First-principles data

Compound, Symmetry, System, Functional, Remark, Result, experiment
LaBN2, P-1, "neutral boron self-interstitial, 24-site supercell", DFT-PBE, -, net spin moment of the cell 1 μB; largest spin moment on one atom 0.419 μB, -
HfLiGa, P-6m2, "(11-20) surface, 8.8 Å film", PET-OMAD-S (machine-learned potential), -, surface energy 1.3 J/m², -
PdNi3Si4, P21/m, "neutral nickel monovacancy (site 1 of 3), 32-site supercell", DFT-PBE, -, density of states within about 0.4 eV of the Fermi level 0.310 states/eV per atom, -
tetragonal LaOCl, P4/nmm, -, DFT-PBE, -, static dielectric constant 18, "LaOCl (P4/nmm): static permittivity = 10.8 (nanostructure, along c)"
In3GaSe3S, Cm, "freestanding sheet, 1 monolayer", PBE+D4, doubtful, ionization energy 5.9 eV, -
BaSnHfZrO6, Fmm2, -, DFT-PBEsol, -, calculated band gap 3.0 eV, -
RuVO4, Cmmm, "(010) surface, t_film = 13.1 Å", DFT (LDA), -, mean distance to the nearest neighbour 1.842 Å; distance between the film's outermost nuclei 12.98 Å; shortest distance between two atoms 1.706 Å, -
Al2O3, R3m, "substitutional zinc impurity at the aluminum site (6-fold site), 1 out of 14", hybrid DFT (HSE06), -, calculated widest gap near the Fermi level 5.388 eV; calculated gap between filled and empty levels 0.000 eV; net spin moment of the cell 1 μB; largest spin moment on one atom 0.140 μB, "undoped Al2O3 (α, R-3c): band gap = 8.8 eV (300 K)"
Cu, -, "(001) surface, t_film = 10.9 Å", DFT (r2SCAN), -, density of states within about 0.2 eV of the Fermi level 0.278 states/eV per atom, -
rock-salt YN, Fm-3m, "(001) surface, 7.3 Å film", DFT-PBEsol, -, ionization energy 3.2 eV, -
SnS2, -, "neutral tin antisite on the sulfur site in a sheet, 36-site supercell", DFT-PBEsol, -, net spin moment of the cell 2 μB; largest spin moment on one atom 0.229 μB, -
Ag2TiWO6, R3, -, DFT-PBE, -, density 7.498 g/cm³; mean distance to the nearest neighbour 1.974 Å; lattice constant a 5.501 Å; lattice constant c 13.78 Å; mean distance from Ag to its 6 nearest neighbours 2.577 Å, -
Ga2AlP3, -, "film with its surfaces parallel to the (010) planes, parent-cubic {110} orientation, with a thickness of about 12 Å", DFT-PBE, -, lattice constant a 3.896 Å; lattice constant b 5.505 Å; mean distance to the nearest neighbour 2.360 Å; height between the outermost atoms 10.11 Å, -
Al2PAs, R3m, "(11-20) surface, t_film = 17.8 Å", DFT-PBEsol, -, ionization energy 5.5 eV, -
CoP, Pnma, "(100) surface, t_film = 10.0 Å", DFT (r2SCAN), -, surface energy 2.1 J/m², -
Al4AsSb3, R3m, -, DFT-PBEsol, -, hole mass (harmonic mean over directions) 0.187 m_e, -